{"formula": "Ca2MnBiO6", "sg": "C2/m", "xc": "HSE", "computed bandgap [eV]": 0.0}
{"formula": "CdHg7Te8", "sg": "C2/m, no. 12", "case": "at 2 GPa", "xc": "GGA-PBEsol", "V/N [Å^3/atom]": 26}
{"formula": "Y3TaCo8", "sg": "R3m, no. 160", "xc": "DFT-LDA", "net spin moment [μB/atom]": 0.0}
{"formula": "GaBNSb", "sg": "P3m1, no. 156", "case": "at 3 GPa", "xc": "r2SCAN+rVV10", "density of electronic states g(E) within roughly 0.4 eV on either side of the Fermi level [states/eV per atom]": 0.135}
{"formula": "Na2Hg2CaBi2", "sg": "R-3m, no. 166", "case": "-2% biaxial strain in the (0001) plane", "xc": "r²SCAN", "lattice parameter a [Å]": 5.121, "lattice constant c [Å]": 27.18, "ρ_calc [g/cm^3]": 7.304, "average nearest-neighbor distance ⟨d_NN⟩ [Å]": 3.155, "minimum first-shell coordination distance d_min of Bi [Å]": 3.067, "distance from bismuth to the furthest atom in its first coordination sphere [Å]": 3.646}
{"formula": "Ir2CoPtSi2", "sg": "P3m1, no. 156", "xc": "r²SCAN", "V/N [Å^3/atom]": 13}
{"formula": "InB6Sb7", "sg": "R3, no. 146", "xc": "r²SCAN", "conduction-band effective mass [mₑ]": 0.32}
{"formula": "Ca4Hf3RuO12", "sg": "P4/mmm, no. 123", "xc": "r²SCAN", "V/N [Å^3/atom]": 13}
{"formula": "HfMoSn2S8", "sg": "C2/m, no. 12", "case": "+0.8% biaxial strain in the (001) plane", "xc": "r²SCAN", "density of electronic states g(E) within roughly 0.4 eV on either side of the Fermi level [states/eV per atom]": 0.437, "total energy per atom referenced to zero strain [meV per atom]": 0.794, "mean biaxial stress (tension positive) [GPa]": 0.769}
{"formula": "Hf2ZrN", "sg": "Cmmm, no. 65", "xc": "r²SCAN", "E_f [eV per atom]": -1.0}
{"formula": "Ta4SnC2Se", "sg": "P-6m2, no. 187", "xc": "LAK", "density of electronic states g(E) within roughly 0.2 eV on either side of the Fermi level [states/eV per atom]": 0.343}
{"formula": "NaCu2LaP2", "sg": "P-3m1", "xc": "HSE", "computed bandgap [eV]": 0.0}
{"formula": "strontium dioxide (SrO2)", "sg": "I4/mmm, no. 139", "case": "+2% uniaxial strain along [100]", "xc": "r²SCAN", "V/N [Å^3/atom]": 14, "experimental value": "unstrained SrO2 (I4/mmm): volume 13.76 Å³/atom (diffraction)"}
{"formula": "ZnSc2Se4", "sg": "R3m, no. 160", "xc": "rev-vdW-DF2", "computed bandgap [eV]": 0.5, "experimental value": "ZnSc2Se4 (Fd-3m): band gap 1.35 eV (powder, diffuse reflectance)"}
{"formula": "AgCu6In", "sg": "P-6m2", "xc": "PET-OMat-S (machine-learned potential)", "remark": "without LO-TO splitting", "highest optical phonon frequency at Γ [cm^-1]": 215}
{"formula": "La2Sn2O5Se2", "sg": "I4/mmm, no. 139", "xc": "MACE-MPA-0+D3(BJ) (machine-learned potential)", "C44 [GPa]": 29.43, "Poisson's ratio (Hill)": 0.285, "longitudinal wave velocity of the polycrystalline aggregate [km s⁻¹]": 4.727, "speed of sound (shear waves, polycrystal) [km s⁻¹]": 2.591, "θ_D from elastic constants [K]": 324.0}